ordered SnS0.5Se1.5 [P3m1] / DFT (LDA) / average DOS within approximately ±0.2 eV of the Fermi level: 0.414 states/eV per atom
SnAg2ZnS4 [I222] / DFT-r2SCAN / V/N: 22.6 Å³ per atom
MoSe2 [R-3m] / r2SCAN+rVV10 / average DOS within approximately ±0.2 eV of the Fermi level: 0.363 states/eV per atom
C11H15CuCl2N2O2 [P1], at 1 GPa / mTASK / computed lowest direct band-gap energy E_dir: 0.926 eV
CaInNO [Pca21], on the lattice of CaGaNO / mBJ / computed lowest direct band-gap energy E_dir: 2.978 eV
PbHfO3 [Amm2] / DFT-HSE06 / computed lowest direct band-gap energy E_dir: 3.946 eV [measured: PbHfO3 (perovskite, Pbam): band gap 3.4 eV (optical measurement)]
VB4 [Immm], on the lattice of MnB4 / DFT-r2SCAN / average DOS within approximately ±0.2 eV of the Fermi level: 0.282 states/eV per atom
VRu8 [I4/mmm] / PET-OMat-S (machine-learned potential) / incompressibility: 278 GPa